{"formula": "LuAgSe2", "sg": "P2/m, #10", "xc": "r2SCAN", "calculated minimum direct band gap [eV]": 1.824}
{"formula": "thallium bismuth diselenide", "sg": "R3m, #160", "xc": "GLLB-SC", "calculated minimum direct band gap [eV]": 1.108}
{"formula": "Au5BiF8", "sg": "C2/m", "xc": "r2SCAN", "calculated minimum direct band gap [eV]": 1.018}
{"formula": "CsRbTeF6", "sg": "P3, #143", "case": "(0001) in-plane biaxial strain of +1%, no out-of-plane cell relaxation", "xc": "DD-RSH-CAM", "calculated minimum direct band gap [eV]": 9.164}
{"formula": "Cu2InAlS4", "sg": "I-42m", "case": "on the lattice of Cu2GaAlS4", "xc": "HSE12s", "calculated minimum direct band gap [eV]": 2.348}
{"formula": "HfZrN2O", "sg": "I4mm, #107", "xc": "r²SCAN0", "calculated minimum direct band gap [eV]": 4.248}
{"formula": "InGa3As2P2", "sg": "Amm2, #38", "xc": "HSE06", "calculated minimum direct band gap [eV]": 1.254}
{"formula": "enargite Cu3AsS4", "case": "biaxial ε∥ = -0.5%, (100) plane", "xc": "r2SCAN", "calculated minimum direct band gap [eV]": 0.173, "expt.": "unstrained Cu3AsS4 (Pmn21): smallest direct gap 1.44 eV (optical and photocurrent spectra)"}
{"formula": "alpha-quartz silicon(IV) oxide", "sg": "P3221, #154", "case": "(0001) in-plane biaxial strain of +2%, no out-of-plane cell relaxation", "xc": "LDA", "calculated minimum direct band gap [eV]": 5.946, "expt.": "unstrained SiO2 (P42/mnm): optical gap 8.75 eV (single crystal, 290 K, optical absorption threshold)"}
{"formula": "2H-tungsten(IV) sulfide", "case": "uniaxial [11-20] strain of +2%", "xc": "LC-ωPBE", "calculated minimum direct band gap [eV]": 5.900, "expt.": "unstrained WS2 (P63/mmc): smallest direct gap 1.97 eV (spectroscopic ellipsometry)"}
{"formula": "ordered Mg2Si0.5Ge0.5", "sg": "R-3m, #166", "xc": "r²SCAN0", "calculated minimum direct band gap [eV]": 2.104}
{"formula": "Cu2GeS2Te", "sg": "Imm2", "case": "+2% uniaxial strain along [010]", "xc": "PBEsol+D3(BJ)", "remark": "doubtful: the gap is so narrow that the bands may be crossed or inverted", "calculated minimum direct band gap [eV]": 0.274}
{"formula": "tetradymite-type Bi2Te2Se", "sg": "R-3m", "case": "+3.6% shear strain between [11-20] and [1-100]", "xc": "GW (G0W0 from r²SCAN)", "calculated minimum direct band gap [eV]": 0.608, "expt.": "unstrained Bi2Te2Se (R-3m): band gap 0.3 eV"}
{"formula": "BaCaAuAs", "sg": "F-43m", "case": "on the lattice of BaCaAuSb", "xc": "HSE06", "calculated minimum direct band gap [eV]": 1.203}
{"formula": "ScInAu2O6", "sg": "P2/m, #10", "xc": "evGW0@r²SCAN", "calculated minimum direct band gap [eV]": 2.586}
{"formula": "Rb2AgBi", "sg": "Cmcm, #63", "xc": "r2SCAN", "calculated minimum direct band gap [eV]": 1.145}